First-principles data

| crystal | space group | system | theory | remark | mean atomic volume [Å^3/atom] | observed |
|---|---|---|---|---|---|---|
| Ge4STe3 | R3m | +1% biaxial strain in the (0001) plane | DFT (PBEsol) | - | 25.2 | - |
| AgLi4 | #87 | - | SevenNet-l3i5 (machine-learned potential) | - | 17.3 | - |
| Lu4CSe3 | #65 | - | DFT (r2SCAN) | - | 20.6 | - |
| Pt4Si5 | I4/mmm | - | MACE-MPA-0 (machine-learned potential) | doubtful: it relaxed to a cell whose proportions differ from the given one's by over 8% | 14.6 | - |
| InZn2Sb2 | #139 | ε_biax = +2.4% in the (110) plane | DFT (r2SCAN) | - | 25.8 | - |
| Mo3Ti2Zr2N7 | #160 | - | DFT (PBEsol) | - | 10.2 | - |
| Fe6PtPd | #187 | - | DFT (r2SCAN) | - | 13.2 | - |
| Ga4SbAs3 | #36 | - | hybrid DFT (HSE06) | - | 24.3 | - |
| TiFe2Si3 | Cmmm | - | MS-B86bl | - | 13.9 | - |
| TiSi2O6 | C222 | at 5 GPa | rigid-ion Morse (force field) | - | 14.9 | - |
| SnPd2SrP | #107 | - | DFT (PBEsol) | - | 20.1 | - |
| Ti3CoS6 | R-3 | - | DFT (r2SCAN) | - | 16.5 | - |
| Ru7Ag | #225 | - | MACE-MPA-0 (machine-learned potential) | - | 14.2 | - |
| aluminum nitride | #225 | under uniaxial strain of +1.5% in the [001] direction | DFT (r2SCAN) | - | 8.3 | unstrained AlN (P63mc): volume = 10.43 Å³/atom (diffraction) |
| fluorite-type platinum dialuminide | - | under uniaxial strain of +2% in the [111] direction | hybrid DFT (HSE06) | - | 17.2 | unstrained PtAl2 (Fm-3m): volume = 17.20 Å³/atom (diffraction) |
| Li4Au5 | #139 | - | DFT (PBEsol) | - | 15.8 | - |